rVV10 predicts that C6H2B2Cl2Se4 (P-1) (-3% biaxial strain in the (001) plane, other dimensions held) (remark: doubtful) has a direction-averaged hole mass m_h (harmonic mean) of 1.927 m_0.
DFT-HSE06 predicts that CaLa2TiO6 (R-3, No. 148) (lattice fixed to that of CaLa2ZrO6) has a lowest photon energy hν with α ≥ 10 μm⁻¹ of 5.083 eV, a reflectance (589 nm) of 11.83 %, a real part of the complex refractive index at 589 nm of 2.049, an extinction coefficient k at 589 nm of 0.000, a real part of the complex refractive index at 193 nm of 2.208 and an extinction coefficient k at 193 nm of 0.511.
PBEsol+SOC predicts that Mg6MnAs2 (P-62m, No. 189) has a net spin moment of 0.4 Bohr magnetons per atom.
DFT-PBEsol gives MgIrLi2 (I4/mmm) a C11 of 80.52 GPa, a C12 of 98.07 GPa, a C13 of 51.33 GPa, a C33 of 64.19 GPa and a C44 of 38.27 GPa.
DFT-PBEsol gives Na2TiF6 (P-31m, No. 162) a mass density of 2.959 g/cm3, a mean nearest-neighbour (NN) spacing of 1.974 Å, a length of lattice vector a of 5.398 Å, a unit-cell edge length c of 4.622 Å and a mean Ti-site bond distance (CN = 6) of 1.881 Å. Measurements on Na2TiF6 (hexagonal, P-3m1) find a density of 2.78 g/cm³.
DFT (LDA) gives Ru2CoPt4Al (P4/mmm) (on the lattice of Ru2CoPt4Cu) a net spin moment of 0.3 Bohr magnetons per atom.
DFT-HSE06 gives Mg3HfTi2Ag6 (Cmmm, No. 65) (uniaxially strained by -2% along [100]) a net spin moment of 0.3 Bohr magnetons per atom.
PBEsol+DMFT gives SrMnSb2 (P4/nmm, No. 129) a largest lasting magnetic moment of any d shell in the paramagnetic regime of 4.686 μB and a maximum equal-time d-shell moment of 4.722 μB.
DFT-r2SCAN predicts that La6IrO12 (R-3, No. 148) ((0001) plane strained biaxially by +1%) has a highest spin magnetic moment among all atomic sites of 1.657 μB, a 50th-percentile optical transition energy of 6.929 eV, an E(ε) − E(0) of 1.988 meV per atom and a mean biaxial stress (tension positive) of 2.164 GPa.
DFT-HSE06 gives MgAlBr6 (Fm-3m) a N(E) within ~0.2 eV of E_F of 0.654 states/eV per atom.
PBE+U gives LiPd2VO4 (P4/nmm, No. 129) a formation enthalpy of -1.5 eV atom⁻¹.
WC gives Zr4InSiC2 (P-6m2, No. 187) a computed VBM–CBM gap of 0.0 eV.
N12 gives K2H4CoTe2O10 (P-1) a net spin moment of 0.1 Bohr magnetons per atom.
r²SCANh predicts that K7Ag5Sb4O16 (P2, No. 3) has a computed VBM–CBM gap of 2.2 eV.
r²SCAN+rVV10 gives Cu2MnHfS4 (I-42m) (+1% biaxial strain in the (010) plane) an effective mass of electrons of 1.11 m_0.
DFT-r2SCAN predicts that Hf5Pd3 (P4/mmm, No. 123) has a N(E) within ~0.2 eV of E_F of 0.717 states/eV per atom.
DFT-HSE06 gives Sr2Ta2O7 (Cmc2_1, No. 36) (ε_biax = +3% in the (001) plane, all other strains zero) a computed minimum direct band gap of 4.266 eV. Experimentally, unstrained Sr2Ta2O7 (Cmcm) has a band gap of 4.6 eV (powder).
EAM (force field) gives TiW2Mo4Al (R3m, No. 160) (ordered, space group R3m, 75% unlike pairs) a K_0 of 207 GPa.
DFT (LDA) predicts that Sc6Al2O (Fm-3m, No. 225) has a formation enthalpy of -1.0 eV atom⁻¹.
DFT-r2SCAN gives K2NiH4 (I4/mmm, No. 139) (lattice fixed to that of Rb2NiH4) a VRH shear modulus G of 6.93 GPa, a Young's modulus (Voigt–Reuss–Hill average) of 16.54 GPa, a C11 of 19.44 GPa, a C12 of 4.70 GPa and a C13 of 1.79 GPa.
DFT-PBEsol predicts that TiNiSi-type TiPtGe ((001) plane strained biaxially by -0.75%) has an average volume per atom of 15 Å3/atom.
DFT-HSE06 predicts that K2SrTa2O7 (I4/mmm) (-3% uniaxial strain along [110]) has a computed VBM–CBM gap of 3.6 eV. Measurements on unstrained K2SrTa2O7 (I4/mmm) find a band gap of 3.8 eV (powder, diffuse reflectance).
rev-vdW-DF2 gives PtTa2S4Se2 (C2/m, No. 12) (uniaxially strained by +1.2% along [010]) an average volume per atom of 20 Å3/atom.
SevenNet-l3i5 (machine-learned potential) predicts that β-tridymite SiO2 (+2.25% [11-20]/[0001] shear strain) has an E(ε) − E(0) of 1.239 meV per atom and a shear stress of 1.022 GPa.
HSE06+D3(BJ) predicts that C14H6Br2O2 (P-1) (remark: doubtful) has a direction-averaged hole mass m_h (harmonic mean) of 5.962 m_0.
r²SCAN-L predicts that Nb3Al2 (P4/mbm, No. 127) (at a pressure of 10 GPa) has an average volume per atom of 16 Å3/atom.
DFT-r2SCAN predicts that AgHgSbSe2 (P21/m) (remark: doubtful: it relaxed to a cell whose proportions differ from the given one's by over 8%) has an average volume per atom of 31 Å3/atom.
MACE-MPA-0 (machine-learned potential) predicts that zinc-blende WC has a formation enthalpy of 0.5 eV atom⁻¹. Measurements on WC (α, P-6m2) find a formation enthalpy of -9.67 kcal/mol (298.15 K).
AM05 gives Pb2TeSe (P4/mmm, No. 123) a N(E) within ~0.2 eV of E_F of 0.698 states/eV per atom.
PET-OMAD-S (machine-learned potential) predicts that Sr2Mg2SiSn (P2_1/m, No. 11) has a VRH shear modulus G of 26.86 GPa, a Young's modulus (Voigt–Reuss–Hill average) of 65.15 GPa, a Voigt-Reuss-Hill Poisson ratio ν_VRH of 0.213, a longitudinal sound velocity v_l (polycrystalline) of 4.419 km/s, a polycrystalline transverse sound velocity of 2.669 km/s and a Debye temperature from elastic constants of 292.1 K.
DFT-PBEsol gives Cu3CdO4 (R-3m) a N(E) within ~0.4 eV of E_F of 0.673 states/eV per atom.
rev-vdW-DF2 gives Hf2ZrSnS8 (P-1, No. 2) (C2/m-type ordering) an average volume per atom of 23 Å3/atom.